Computed values

TiWMnCo₃Ge₃ (010) (Pmn2₁)
functional: RPBE
ΔE_H (RPBE): -0.46 eV
ΔE_O (RPBE): -0.32 eV
difference in energy of adsorption (H minus O) at the GGA-RPBE level: -0.13 eV

MoAl₃ (112) (Immm)
functional: r2SCAN
γ_surf: 1.18 J m⁻²

Li₂ScMg₁₅Ge₉ (F222)
functional: r2SCAN
magnetic moment per atom: 0.00 μB per atom

DyOCl (P4/nmm)
functional: r2SCAN+rVV10
remark: 4f moments left out
magnetic moment per atom: 0.00 μB per atom
measured: saturation moment per atom 3.067 μB (tetragonal PbFCl-type, single crystal, in a saturating field, along a, 2 K, magnetometry)

ZrTaC (C2/m)
functional: r2SCAN
theoretical energy band gap: 0.00 eV

hexagonal Y2O2S (P-3m1)
functional: r2SCAN+rVV10
shear elastic modulus: 72 GPa
Young's modulus of elasticity: 183 GPa

DyPt₃Si₂ (C2/m)
functional: r2SCAN
ρ_calc: 13.35 g/cm3
energy relative to competing phases: -9 meV/atom
DOS(E_F): 0.45 per eV per atom

KAg23Ni7InF48 (P1)
functional: r2SCAN+U
V/N: 13.6 A^3/atom

Bi₂₅RuO₄₀ (R3)
functional: HSE06
theoretical direct gap E_g^dir: 2.92 eV
theoretical SOC-corrected band gap: 2.37 eV

SrLaPrCo₂ThO₈ (Pma2)
functional: HSE06
remark: 4f levels left out
theoretical energy band gap: 3.05 eV

Ca₇BeZn₁₆Sb₁₆ (P3m1)
functional: HSEsol
V/N: 24.8 A^3/atom

Ba₃Mg₄Si₄ (Immm)
functional: r2SCAN
magnetic moment per atom: 0.00 μB per atom

Cs₂ZnTe₂ (P4̄m2)
functional: r2SCAN+rVV10
V/N: 38.1 A^3/atom

Sr₄Zn₃Si₂₀ (211) (Pm3̄n)
functional: r2SCAN
γ_surf: 0.92 J m⁻²

Ac₂AsSe (P4/mmm)
functional: r2SCAN
shear elastic modulus: 38 GPa
Young's modulus of elasticity: 95 GPa

Bi₂O(SeO₃)(SeO₄) (C2/c)
functional: r2SCAN+rVV10
r²SCAN fraction of the positive part of CTE(300 K) compensated by modes with γ_i < 0: 0.00 %

Cu₂HgSnTe₃S (Cm)
functional: HSE06
theoretical direct gap E_g^dir: 0.43 eV
theoretical SOC-corrected band gap: 0.23 eV

NaNbTe2 (R3m)
functional: r2SCAN+rVV10
shear elastic modulus: 34 GPa
Young's modulus of elasticity: 83 GPa

orthorhombic yttrium molybdate (Pbcn)
functional: r2SCAN
K_0: 31 GPa

Ti₃Sb (Cmme)
functional: r2SCAN
shear elastic modulus: 41.6 GPa
Young's modulus of elasticity: 112 GPa

calcium peroxide (C2/c)
functional: r2SCAN+rVV10
ρ_calc: 3.28 g/cm3
energy relative to competing phases: -17 meV/atom
cohesion energy: 4.86 eV/atom
measured: CaO2 (I4/mmm): density 3.23 g/cm³

CuGa4As3Te2 (I-4m2), (001) surface
functional: r2SCAN+rVV10
VBM depth below vacuum: 5.29 eV

Ag6Al5Si6BO24 (P1)
functional: HSE06
theoretical direct gap E_g^dir: 4.02 eV
theoretical SOC-corrected band gap: 3.95 eV
ρ_calc: 4.15 g/cm3
energy relative to competing phases: 17 meV/atom

BaLu2Hf4S12 (P1), no spin
functional: r2SCAN+rVV10
theoretical direct gap E_g^dir: 2.38 eV